[DFT (LDA)] orthorhombic LaCeIr2Ga6 in Amm2: D(E) averaged from about 0.4 eV below to about 0.4 eV above E_F = 1.102 states/eV per atom, energy of mixing ΔE_mix (reference states: LaIrGa3 and CeIrGa3, both in space group I4mm) = 4.302 meV atom⁻¹
[PET-OMAD-S (machine-learned potential)] tetragonal LiGaSnS4 in I-4: V/N = 22.7 Å³/atom
[r2SCAN-L] trigonal K2NaTa3O9 in P-3m1: V/N = 12.7 Å³/atom
[DFT (r2SCAN)] trigonal Hf2FePd9 in P-3m1 (remark: not the ground state): heat of formation = -0.65 eV per atom
[RS-DDH] β-TeO3: theoretical min. direct gap = 3.267 eV
[DFT-PBEsol] Bi-I, +3% [1-100] uniaxial strain, lateral dimensions fixed: lowest zone-centre optic mode frequency (negative when imaginary) = 58.00 cm-1
[PET-OMat-S (machine-learned potential)] rhombohedral TiTa3Zr2N6 in R32: lowest zone-centre optic mode frequency (negative when imaginary) = 149.8 cm-1
[DFT-PBEsol] VMn3 in Pm-3m: V/N = 11.0 Å³/atom
[DFT (r2SCAN)] monoclinic MgBi2O4 in C2/m: mean high-frequency relative permittivity = 4.853, isotropically averaged refractive index n(λ → ∞) = 2.203
[hybrid DFT (HSE06)] monoclinic Sr2AgAuO4 in C2/m: V/N = 15.7 Å³/atom
[vdW-DF-cx] hexagonal Ni3InSn2 in P6/mmm, biaxial ε_∥ = +3%, (0001) plane: V/N = 18.0 Å³/atom
[DFT-PBEsol] cubic LiBa2TiO6 in Fm-3m: bulk modulus K = 88 GPa
[MACE-MPA-0 (machine-learned potential)] IrAl6Si2 in P-62m: heat of formation = -0.25 eV per atom
[SCAN+rVV10] rhombohedral SrZnO2 in R-3m, pressurized to 6 GPa: V/N = 17.1 Å³/atom; vs lab value: SrZnO2 (Pnma) at ambient pressure: volume 13.90 Å³/atom (diffraction)
[DFT (r2SCAN)] tetragonal RhPt2Mg3 in P4/mmm (remark: without LO-TO splitting): ω_max(Γ) = 339 cm-1
[WC] MgHgTe2 in P3m1: heat of formation = -0.48 eV per atom
[DFT (r2SCAN)] GaAl2N3 in I4/mmm, -2.4% biaxial strain in the (001) plane (remark: without LO-TO splitting): ω_max(Γ) = 730 cm-1
[DFT (LDA)] NbAl in P-6m2: D(E) averaged from about 0.2 eV below to about 0.2 eV above E_F = 0.750 states/eV per atom, Fermi velocity averaged over the Fermi surface = 4.578 10⁵ m/s
[r2SCAN0] chalcopyrite CuGaS2, +1.5% biaxial strain in (001), no Poisson relaxation: theoretical band gap = 2.97 eV; vs lab value: unstrained CuGaS2 (I-42d): band gap 2.5 eV (77 K, direct, A transition, E parallel c, wavelength derivative reflectivity)
[DFT (LDA)] P2Se3 in P-3m1 (remark: without LO-TO splitting): ω_max(Γ) = 372 cm-1
[DFT (r2SCAN)] cubic Li3TaSe4 in P-43m (remark: doubtful: two programs disagree under PBEsol): lattice thermal conductivity at 300 K, averaged over x, y and z = 1.248 W/(m·K), isotopically pure lattice thermal conductivity κ_pure at 300 K, averaged over x, y and z = 1.266 W/(m·K)
[PET-OMat-S (machine-learned potential)] tetragonal Rb2HfIBr5 in I4mm: V/N = 38.7 Å³/atom
[DFT (r2SCAN)] rhombohedral GeSi6C in R3m, +2.4% [1-100] uniaxial strain: cell length c = 36.37 Å, volumetric mass density = 2.856 g cm⁻³, mean nearest-neighbor separation = 2.197 Å, smallest first-neighbour distance of carbon = 1.898 Å, maximum distance from C to its first-shell neighbors = 1.898 Å, average strain perpendicular to the loading direction = -0.478 %
[optB88-vdW] tetragonal Ag2CuAuSb2 in P-4m2: V/N = 20.6 Å³/atom
[DFT-PBEsol] orthorhombic TaWAl in Fmm2: lowest zone-centre optic mode frequency (negative when imaginary) = 81.45 cm-1, electron-phonon interaction constant lambda = 0.379, electron mean free path at 300 K = 6.142 nm
[DFT-PBEsol] tetragonal AgLaZnIn2 in I-4m2: V/N = 23.2 Å³/atom
[MACE-MPA-0 (machine-learned potential)] orthorhombic Ti4RhCu in Cmmm (remark: without LO-TO splitting): ω_max(Γ) = 320 cm-1
[DFT (r2SCAN)] trigonal NaLiTa2S4 in P-3m1, biaxial ε_∥ = -1.5%, (0001) plane: theoretical min. direct gap = 1.746 eV
[DFT (r2SCAN)] Au4Al3 in I4/mmm, +3.6% shear strain between [110] and [001]: lowest zone-centre optic mode frequency (negative when imaginary) = 39.28 cm-1
[r2SCAN+SOC] ZrAuGa2 in P4/mmm, at 1.5 GPa: D(E) averaged from about 0.2 eV below to about 0.2 eV above E_F = 0.337 states/eV per atom, Fermi velocity averaged over the Fermi surface = 6.724 10⁵ m/s
[DFT (r2SCAN)] zinc blende GaP in F-43m: lattice thermal conductivity at 300 K, averaged over x, y and z = 103.0 W/(m·K), isotopically pure lattice thermal conductivity κ_pure at 300 K, averaged over x, y and z = 114.4 W/(m·K); vs lab value: thermal conductivity 0.77 W/(cm K) (300 K, n-type)
[DFT (r2SCAN)] tetragonal Cs2YbCl4 in I4/mmm, pressurized to 1.5 GPa: theoretical min. direct gap = 0.922 eV